trigonal InGaAlAs3 (11-20) [P3m1], film 8.3 angstroms in thickness by PBEsol → CBM depth below vacuum 3.90 eV
orthorhombic Al2ZrO5 [Cmcm] by PBEsol → average electron effective mass 1.49 m_e
D019 WIr3 [P63/mmc] by MACE-MPA-0 (machine-learned potential) → heat of formation -0.35 eV per atom
InGaPAs [R3m], (11-20) surface, 6.2 Å film by LDA → E_surf 0.82 J m-2
orthorhombic TiIrO4 (010) [Cmmm], film 9.7 angstroms in thickness by PBE → E_surf 0.87 J m-2
monoclinic ordered Sn0.125Si0.875C [Cm], neutral missing Si atom (V(Si)) (site 5 of 7), 32-atom supercell, elemental reference states by PET-OMAD-S+D3(BJ) (machine-learned potential) → formation energy E_f 7.63 eV
orthorhombic La2YNbO7 [Ama2] by WC (remark: doubtful) → average electron effective mass 1.70 m_e
MnP-type CrP (001), film 5.9 angstroms in thickness by PBE (remark: doubtful) → WF 4.84 eV
orthorhombic CaIrO3 [Cmcm], neutral interstitial B atom (B(i)), 30-atom host supercell by r²SCAN (remark: doubtful) → M_tot per cell 1.039 μB
Ba2ScTaO6 [Amm2] by PBE → average electronic part of the relative permittivity 4.905
monoclinic ordered Ga0.5Al0.5As0.75P0.25 [Pm] by PBEsol → average volume per atom 22.2 Å3/atom
tetragonal Cd3SeTe2 (100) [I-4m2], film 4.5 angstroms in thickness by AM05 → CBM depth below vacuum 3.18 eV
MgZnO2 [R-3m], (10-10) surface, 3.5 Å film by PBEsol → E_vac − E_VBM 5.47 eV
Si2GeSn [R3m], (11-20) surface, 6.2 Å film, hydrogen-capped by r²SCAN → E_vac − E_VBM 4.86 eV
B3As2Sb [P3m1], neutral Sb-on-As antisite (site 1 of 2), 24-atom cell, from the pure elements by r²SCAN+rVV10 (remark: doubtful: it includes the strain energy of another functional's geometry) → formation energy E_f 1.03 eV
zinc-blende InP (110) [F-43m], film 8.3 angstroms in thickness by PBEsol → E_vac − E_VBM 5.23 eV; vs measured: ionisation energy = 5.85 eV ((110) face, photoemission)